DFT results

With r2SCAN meta-GGA, we obtain for Pd₆Zn₅As in Immm a shortest Pd–Zn bond length of 2.58 Å and a shortest Pd–As bond length of 2.63 Å.

Calculations on Sc₂Fe₁₂P₇ in Pm with r2SCAN meta-GGA yield an average Sc Bader charge of 1.60 e, an average Fe Bader charge of 0.37 e and an average P Bader charge of -1.09 e.

With r2SCAN meta-GGA, we obtain for Sc7AsS5 in Cmcm an average Sc Bader charge of 1.49 e, an average As Bader charge of -2.14 e and an average S Bader charge of -1.66 e.

With r2SCAN meta-GGA, we obtain for GdHoCu₂O₂S₂ in P4mm a shortest Ho–O bond length of 2.21 Å, a shortest Gd–O bond length of 2.25 Å and a shortest Cu–S bond length of 2.38 Å.

Calculations on Pt₃O₄ (platinum(II,IV) oxide) in Pm3̄n with r2SCAN meta-GGA yield an average Pt Bader charge of 1.18 e and an average O Bader charge of -0.89 e.

With r2SCAN meta-GGA, we obtain for Pd₇GaGe₂ in I4/mmm (remark: metallic, and in good metals electrons carry most of the heat) a ratio of bulk to shear moduli (K/G) of 3.18, a compressional wave velocity of 4.77 km s⁻¹, a vt of 2.24 km s⁻¹, an average acoustic velocity of 2.53 km s⁻¹, a ΘD of 301 K and a κL,min of 0.82 W/m·K.

Calculations on Ni₂(TeO₃)Cl₂ in P2₁/m with r2SCAN+U+rVV10 yield a me* of 6.10 m₀.

Calculations on Ca₂ZnIn in P4/mmm with r2SCAN meta-GGA yield a formation energy of -0.41 eV per atom.

Calculations on MgRh₂P₂ in I4/mmm with r2SCAN meta-GGA yield a stiffness matrix element C11 of 230 GPa, a stiffness matrix element C12 of 134 GPa, a stiffness matrix element C13 of 123 GPa, a stiffness matrix element C33 of 294 GPa, a stiffness matrix element C44 of 40.2 GPa and a stiffness matrix element C66 of 78.1 GPa.

Calculations on AgCrGeS₃ in Cmcm with r2SCAN meta-GGA yield a Vzz(Ag) of -15.3 ×10²¹ V/m², an Ag-site field-gradient asymmetry parameter of 0.12, a Vzz(Cr) of 5.72 ×10²¹ V/m², a Cr-site field-gradient asymmetry parameter of 0.19, an abs(CQ) for Cr of 20.7 MHz and a highest pure quadrupole resonance frequency of chromium of 10.4 MHz.

With r2SCAN meta-GGA, we obtain for Sc₂CBi in R3̄m a shortest Sc–C bond length of 2.31 Å and a shortest Sc–Bi bond length of 3.18 Å.

Calculations on Ca₂Au₃Zn₆ in P6̄2m with r2SCAN meta-GGA yield an Im ε_inter at ħω = 3 eV of 5.7 and an Im ε_inter at ħω = 5 eV of 4.2.

With r2SCAN meta-GGA, we obtain for V₆NiIr in Pm3̄ a Fermi-level density of states of 0.94 per eV per atom.

With r2SCAN meta-GGA, we obtain for Ta₃GeB in Cmcm a per-atom electron population of the occupied Ta(5d) states of 4.0, a mean energy of the filled tantalum 5d states measured from the Fermi level of -2.90 eV, a per-atom electron population of the occupied Ge(4s) states of 1.3, a mean energy of the filled germanium 4s states measured from the Fermi level of -9.96 eV, a per-atom electron population of the occupied Ge(4p) states of 3.0 and a mean energy of the filled germanium 4p states measured from the Fermi level of -3.98 eV.

Calculations on hexagonal MnNiGa in P63/mmc with r2SCAN meta-GGA yield a compression modulus of 139 GPa. Measurements on MnNiGa (P63/mmc) find a bulk modulus of 93.7 GPa (hexagonal, low-pressure, 300 K, synchrotron powder XRD in diamond anvil cell).

With r2SCAN meta-GGA, we obtain for DyCo4B in P6/mmm an Im ε_inter at ħω = 0.5 eV of 75, an Im ε_inter at ħω = 0.75 eV of 57, an Im ε_inter at ħω = 1 eV of 49, an Im ε_inter at ħω = 1.25 eV of 36, an Im ε_inter at ħω = 1.5 eV of 31 and an Im ε_inter at ħω = 2 eV of 22.

With r2SCAN meta-GGA, we obtain for Hf3Zn2Ga4 in C2/m a real part of the dielectric function at 633 nm of 5.4 and a dielectric loss factor ε″ at 633 nm wavelength of 21.

Calculations on La₄PrN₅ in Immm with HSE06 hybrid DFT (remark: 4f levels left out) yield a theoretical bandgap of 0.77 eV.

With r2SCAN meta-GGA, we obtain for LaRhF₇ in P2₁/c a splitting between the top valence band and the next same-spin band of 0.00 eV.

With r2SCAN+rVV10, we obtain for Fr₂AgSbBr₆ in Fm3̄m a barycentre of the filled part of the Br 4p band referenced to the valence band edge Ev of -2.76 eV.

With r2SCAN+rVV10, we obtain for In₆I₅Br in C2/m an average In Bader charge of 0.63 e, an average I Bader charge of -0.62 e and an average Br Bader charge of -0.72 e.

Calculations on Y₂MnC₄ in P1̄ with r2SCAN meta-GGA yield a nearest-neighbour C–C distance of 1.36 Å, a shortest Mn–C bond length of 1.91 Å and a shortest Y–C bond length of 2.37 Å.

With r2SCAN meta-GGA, we obtain for ordered Mg₀.₅Zn₀.₅Cu in Fm3̄m a stiffness matrix element C11 of 120 GPa, a stiffness matrix element C12 of 93.5 GPa and a stiffness matrix element C44 of 79.6 GPa.

With HSE06 hybrid DFT, we obtain for Li₆MnBr₈ in Fm3̄m a theoretical Eg^dir of 5.00 eV.

Calculations on La₃BiO₄Se₃ in Amm2 with r2SCAN meta-GGA yield an energy separation between the two highest valence bands of 0.06 eV.

Calculations on Sr₂Pd₄ZnAs₃ in P4̄m2 with r2SCAN meta-GGA yield an orbital-resolved DOS at EF for Sr 4d (eV⁻¹ per Sr atom) of 0.38, an orbital-resolved DOS at EF for Pd 4d (eV⁻¹ per Pd atom) of 0.39, an orbital-resolved DOS at EF for Zn 3d (eV⁻¹ per Zn atom) of 0.007, an orbital-resolved DOS at EF for As 4s (eV⁻¹ per As atom) of 0.049 and an orbital-resolved DOS at EF for As 4p (eV⁻¹ per As atom) of 0.57.

With r2SCAN meta-GGA, we obtain for Rb₂Na₃InO₄ in Pnnm a me* of 0.38 m₀.

Calculations on V₄AlSiC₂ in P6̄m2 with r2SCAN meta-GGA yield a Vzz(Al) of -3.44 ×10²¹ V/m², an Al-site field-gradient asymmetry parameter of 0.00, an abs(CQ) for Al of 12.2 MHz, a highest pure quadrupole resonance frequency of aluminum of 3.66 MHz, a Vzz(Si) of -7.10 ×10²¹ V/m² and a Si-site field-gradient asymmetry parameter of 0.00.

Calculations on CrNi₁₄Zn in P4/mmm with r2SCAN meta-GGA yield a nearest-neighbour Ni–Ni distance of 2.45 Å, a shortest Cr–Ni bond length of 2.48 Å and a shortest Ni–Zn bond length of 2.48 Å.

With r2SCAN meta-GGA, we obtain for Am3TaO6 in P21/c a net magnetization of 2.00 μB per atom.

With r2SCAN meta-GGA, we obtain for ZrMoFe₄ in F4̄3m a mean atoms-in-molecules (AIM) basin volume for Zr of 13.2 Å³, a mean atoms-in-molecules (AIM) basin volume for Mo of 18.0 Å³ and a mean atoms-in-molecules (AIM) basin volume for Fe of 13.2 Å³.

With r2SCAN+rVV10, we obtain for RaSnS₂ in P2₁/c an atomic volume of 30.6 Å³/atom.